Calculated properties

compound & symmetry & system & theory & result & observed \\
\hline
Pt$_{2}$RhIr & P3m1 & - & GGA-PBEsol & density 19.69 g/cm³; mean distance to the nearest neighbour 2.681 Å; lattice constant a 2.725 Å; lattice constant c 8.985 Å; mean distance from the Pt site to its first shell of neighbours 2.752 Å & - \\
GaLiSb & P6$_{3}$mc & on the lattice of LiGaGe & GGA-PBE & density of states within about 0.2 eV of the Fermi level 0.435 states/eV per atom & - \\
NaCl-type calcium selenide & - & at 1 GPa & DFT-LDA & electron effective mass 0.36 electron masses & - \\
Nb$_{3}$Sb & Pm$\bar{3}$n & -1.2% uniaxial strain along [001] & PET-MAD-S 1.6 (machine-learned potential) & energy relative to the unstrained cell 2.064 meV/atom; uniaxial stress, positive in tension -3.067 GPa & - \\
ordered Sn$_{0.25}$Si$_{0.75}$ & P$\bar{4}$m2 & -2.4% uniaxial strain along [100] & TPSS & energy relative to the unstrained cell 5.529 meV/atom; uniaxial stress, positive in tension -3.151 GPa & - \\
GaAlN2 & P4/mmm & -2% uniaxial strain along [001] & r2SCAN meta-GGA & lowest optical phonon at the zone centre (negative if imaginary) 227.6 cm⁻¹ & - \\
InBNSb & R3m & - & GGA-PBEsol & formation energy 0.08 eV per atom & - \\
beta-sodium azide & - & +2% uniaxial strain along [0001] & HSE06@PBE & calculated smallest direct gap 5.659 eV & - \\
InBN2 & P-4m2 & - & r2SCAN meta-GGA & volume 10.0 Å³ per atom & - \\
ZnTl$_{2}$Y$_{3}$ & P$\bar{3}$m1 & - & DFT-LDA & volume 23.9 Å³ per atom & - \\
ZnMgBeTe$_{3}$ & P3m1 & - & GGA-PBEsol & density 4.820 g/cm³; mean distance to the nearest neighbour 2.557 Å; lattice constant a 4.250 Å; lattice constant c 10.60 Å; mean distance from the Mg site to its 4 nearest neighbours 2.733 Å & - \\
hcp magnesium metal & - & at 0.5 GPa & GGA-PBEsol & volume 22.2 Å³ per atom & Mg (P63/mmc) at ambient pressure: volume = 23.79 Å³/atom (diffraction) \\